MgZn2O3 (I-4m2)
functional: GW (G0W0@PBE)
theoretical band gap: 2.97 eV
lab value: MgZn2O3 (alloy, P63mc): band gap = 3.99 eV (film, optical transmission)

B1 SrS
functional: PBEsol on HSE06 bands + spin-orbit coupling
electron mobility at 300 K (mean over directions): 55.32 cm²/(V s)
electron mobility at 300 K (along the stress): 55.32 cm²/(V s)
electron mobility at 300 K (across the stress, on average): 55.32 cm²/(V s)

w-BAs
functional: mBJ
theoretical smallest direct gap: 2.747 eV
lab value: BAs (zinc blende, F-43m): smallest direct gap = 4.12 eV (300 K, spectroscopic ellipsometry)

omega-phase Ti, at 8 GPa
functional: DFT (PBEsol)
resistivity times mean free path, ρλ (in the basal plane): 11.41 10⁻¹⁶ Ω m²
resistivity times mean free path, ρλ (along c): 12.63 10⁻¹⁶ Ω m²

CsCl-type CoAl
functional: DFT (PBEsol)
density of states within about 0.2 eV of the Fermi level: 0.420 states/eV per atom
mean Fermi velocity: 3.211 10⁵ m/s
Drude plasma energy (mean over directions): 4.021 eV
resistivity times mean free path, ρλ (mean over directions): 17.16 10⁻¹⁶ Ω m²

CaMg2Sb2 (P-3m1), at 3 GPa
functional: GW (G0W0@PBE)
theoretical smallest direct gap: 2.071 eV

NaLi2Sb (Fm-3m), at 5 GPa
functional: PET-MAD-S 1.6+D3(BJ) (machine-learned potential)
mean lattice thermal conductivity at 300 K: 11.04 W/(m K)
mean lattice thermal conductivity at 300 K with a single isotope of each element: 11.95 W/(m K)

ordered Sn0.75Si0.25C (P-43m)
functional: DFT (PBEsol)
bulk modulus: 154 GPa